First-principles data

Compound & Space group & Case & Theory & Remark & Result & measured \\
\hline
InGa$_4$AlP$_6$ & R3 & (0001) biaxial strain, ε = +2% & DFT-PBEsol & - & computed minimum direct band gap 0.918 eV & - \\
InCo & Pm$\bar{3}$m & - & PET-OMat-S (machine-learned potential) & - & bulk modulus K 121 GPa & - \\
Ge11Si & Cm & -0.5% biaxial strain in the (010) plane & PET-OMAD-S (machine-learned potential) & - & ΔE vs. the undeformed cell 0.493 meV/atom; mean in-plane normal stress in the tension-positive convention -0.710 GPa & - \\
HfZrGe2 & P4/mmm & - & SevenNet-0 (machine-learned potential) & - & bulk modulus K 106 GPa & - \\
Mg2AsCl & R3m & - & vdW-DF & - & mean atomic volume 28.6 Å³/atom & - \\
TiVO$_4$ & I$\bar{4}$m2 & +3.6% biaxial (001) strain at constant perpendicular cell length & DFT (LDA) & - & D(E) averaged from about 0.2 eV below to about 0.2 eV above E$_F$ 0.586 states/eV per atom; spin polarisation near the Fermi level 84.82 %; highest spin magnetic moment among all atomic sites 0.642 Bohr magnetons; ΔE vs. the undeformed cell 44.19 meV/atom; mean in-plane normal stress in the tension-positive convention 16.61 GPa & - \\
RbKSn$_2$O$_3$ & R$\bar{3}$m & (0001) biaxial strain, ε = -0.5% & DFT-PBEsol & - & frequency of the lowest Γ-point optical mode (negative values denote imaginary frequencies) -57.97 cm-1 & - \\
GeSn$_2$N$_4$ & I$\bar{4}$2d & P = 4 GPa & PET-OMat-S (machine-learned potential) & without LO-TO splitting & highest-frequency Γ mode without LO–TO splitting 756 cm-1 & - \\
ordered In$_{0.8}$Al$_{0.2}$P & Imm2 & (100) biaxial strain, ε = -0.8% & PET-OMat-S (machine-learned potential) & - & ΔE vs. the undeformed cell 1.316 meV/atom; mean in-plane normal stress in the tension-positive convention -1.049 GPa & - \\
Cd$_2$HgZnS$_4$ & P3m1 & - & HSE06@PBE & - & computed band gap 1.58 eV & - \\
B2 MgAg & - & P = 6 GPa & PET-OMAD-S (machine-learned potential) & - & mean atomic volume 16.4 Å³/atom & MgAg (Pm-3m) at ambient pressure: volume = 18.00 Å³/atom (diffraction) \\
CsCl-type RbBr & - & uniaxially strained by +0.75% along [110] & DFT-r2SCAN & without LO-TO splitting & highest-frequency Γ mode without LO–TO splitting 82 cm-1 & RbBr (Fm-3m): highest zone-centre phonon = 88 cm⁻¹ (film, far-infrared transmission) \\
L12 SiNi$_3$ & - & lattice fixed to that of PtNi$_3$ & DFT (LDA) & - & total magnetic moment per atom 0.00 Bohr magnetons per atom & - \\
AlN & - & - & DFT-PBE & - & frequency of the lowest Γ-point optical mode (negative values denote imaginary frequencies) 235.8 cm-1; direction-averaged optical dielectric constant 4.562 & electronic permittivity = 4.6 \\
AlV & P$\bar{6}$m2 & (0001) biaxial strain, ε = +0.75% & DFT-PBEsol & - & perpendicular strain ε$_⊥$ along the (0001) normal -0.295 % & - \\
Sc$_2$InGaSe$_6$ & R3 & (0001) biaxial strain, ε = +3% & DFT-r2SCAN & - & a 6.971 angstrom; c 17.79 angstrom; ρ 4.978 g/cm³; ⟨d$_{NN}$⟩ 2.647 angstrom; shortest In–neighbor distance in the first coordination shell 2.695 angstrom; maximum first-shell bond length around indium 2.948 angstrom & - \\